Sb4O5Cl2 (P21/c): calculated and measured properties

Formation energy: expt.: -1451.4 kJ/mol, or -1.3675 eV/atom (formation enthalpy, single crystal, 298 K); -346.9 kcal/mol, or -1.368 eV/atom (formation enthalpy, 298 K); -350 kcal/mol, or -1.38 eV/atom (formation enthalpy); -354.5 kcal/mol, or -1.398 eV/atom (formation enthalpy, 298 K) | calculated: rev-vdW-DF2 -1.347 eV/atom; r2SCAN+rVV10 -1.405 eV/atom
Density: expt.: 5.01 g/cm³ | calculated: r2SCAN+rVV10 4.98 g/cm³; rev-vdW-DF2 4.84 g/cm³
Band gap: expt.: 3.38 eV (monoclinic, powder, UV-vis diffuse reflectance) | calculated: rev-vdW-DF2 2.61 eV; DD-r2SCANH with spin-orbit coupling 4.10 eV; hybrid DFT (HSE06) 3.52 eV; r2SCAN+rVV10 2.91 eV